Calculated properties

KTlAu4Nb2S8 (Pm) / HSE06 / theoretical minimum direct band gap 2.226 eV / m_h* (harmonic average over directions) 0.965 m_e
MgCdZnO3 (P-3m1, No. 164), -3% uniaxial strain parallel to [0001] / HSEsol / theoretical minimum direct band gap 2.727 eV
CdHfF6 (Fm-3m), on the lattice of ZnHfF6 / HSE06 / theoretical minimum direct band gap 8.907 eV
TiZr2S3Se3 (P3m1), on the lattice of HfZr2S3Se3 / rVV10 / theoretical minimum direct band gap 0.332 eV
YNaOS (R-3m), on the lattice of YAgOS / GAM / theoretical minimum direct band gap 3.025 eV
TiSn3S6Se2 (C2/m, No. 12) / evGW0@r2SCAN / theoretical minimum direct band gap 1.253 eV
GeSi2 (P-3m1, No. 164), at 1 GPa / ωB97X / theoretical minimum direct band gap 6.216 eV
alpha-PbO2-type germanium dioxide, strained +3.6% in shear between [001] and [010] / HSE06 / theoretical minimum direct band gap 4.080 eV / energy difference ΔE with respect to the unstrained lattice 5.145 meV/atom / τ 5.029 GPa [lab value: unstrained GeO2 (rutile, P42/mnm): band gap 4.68 eV]
Zn6S3Se2Te (P31m, No. 157) / M06-2X / theoretical minimum direct band gap 4.939 eV
Mg2Ga2S3Te2 (P-3m1, No. 164) / PBEsol+D3 / theoretical minimum direct band gap 1.950 eV
SrScAgSe3 (Cmcm) / HSE06 / theoretical minimum direct band gap 2.013 eV
Pb3Sn3S4Se2 (P3m1), -1% uniaxial strain along [0001] / B3PW91 / theoretical minimum direct band gap 0.775 eV
Sc2InN3 (Immm, No. 71), at 10 GPa / B3PW91 / theoretical minimum direct band gap 3.224 eV
thortveitite-type In2Ge2O7 (C2/m), +1.2% shear strain between [100] and [010] / HSE06 / theoretical minimum direct band gap 3.887 eV / energy difference ΔE with respect to the unstrained lattice 0.298 meV/atom / τ 0.616 GPa [lab value: unstrained In2Ge2O7 (C2/m): band gap 4.43 eV]
CsRbLi2Te2 (P4mm, No. 99) / PBEsol / theoretical minimum direct band gap 2.311 eV
Ga3Al3P2Bi4 (P3m1) / revM06 (remark: doubtful) / theoretical minimum direct band gap 0.162 eV
SbVO4 (I41/amd) / HSE06 / theoretical minimum direct band gap 2.460 eV / m_h* (harmonic average over directions) 0.488 m_e
Ti2Sn3S7Se3 (P3m1), +1.5% uniaxial strain along [11-20] / revPBE0 (remark: doubtful: the cells may differ in a second way, such as a distortion that only some of them made, so their differences needn't come from the stated change) / theoretical minimum direct band gap 1.681 eV
BN (P-6m2), at 4.5 GPa / HSE06 / theoretical minimum direct band gap 5.701 eV [lab value: BN (hexagonal (layered), P63/mmc): smallest direct gap 6.42 eV (film, 300 K, photocurrent excitation spectroscopy)]
Cd2HgZnSe4 (P-4m2, No. 115) / AM05 / theoretical minimum direct band gap 0.177 eV
LaO2 (Immm) / CAM-B3LYP / theoretical minimum direct band gap 7.843 eV
beta-lutetium pyrosilicate / HSE06 / theoretical minimum direct band gap 6.536 eV [lab value: optical gap 7.15 eV (10 K, exciton peak in synchrotron VUV luminescence excitation)]
Sc5CuS8 (F-43m) / B1WC / theoretical minimum direct band gap 2.106 eV
Ba2AuAs (Fm-3m, No. 225) / PBEsol / theoretical minimum direct band gap 0.733 eV
rock-salt yttrium nitride (Fm-3m, No. 225), +1.5% uniaxial strain parallel to [001] / HSE06 / theoretical minimum direct band gap 1.532 eV / energy difference ΔE with respect to the unstrained lattice 2.846 meV/atom / σ (uniaxial, tension positive) 4.069 GPa [lab value: unstrained YN (Fm-3m): smallest direct gap 1.45 eV (powder, optical absorption edge)]
Cd4Pb2SSe5 (P3m1, No. 156) / PBE0+SOC / theoretical minimum direct band gap 2.235 eV
beta-InSe (P63/mmc) / HSE06+D3 / theoretical minimum direct band gap 1.276 eV [lab value: band gap 1.34 eV (single crystal, 17 K, optical absorption edge)]
Be3CdS2Se2 (R3m, No. 160), same cell size and shape as Be3ZnS2Se2 / HSE06 / theoretical minimum direct band gap 2.623 eV
HgZn5Se6 (C222, No. 21) / HSE06 / theoretical minimum direct band gap 1.833 eV
Li2Be2PSb (P4mm, No. 99) / HSE06 / theoretical minimum direct band gap 1.445 eV
CsKPdCl4 (Pmmm, No. 47), under biaxial strain of -1.5% in the (001) plane / HSE06 / theoretical minimum direct band gap 3.215 eV
chalcopyrite magnesium silicon phosphide / AM05 / theoretical minimum direct band gap 1.232 eV [lab value: band gap 2.03 eV (chalcopyrite)]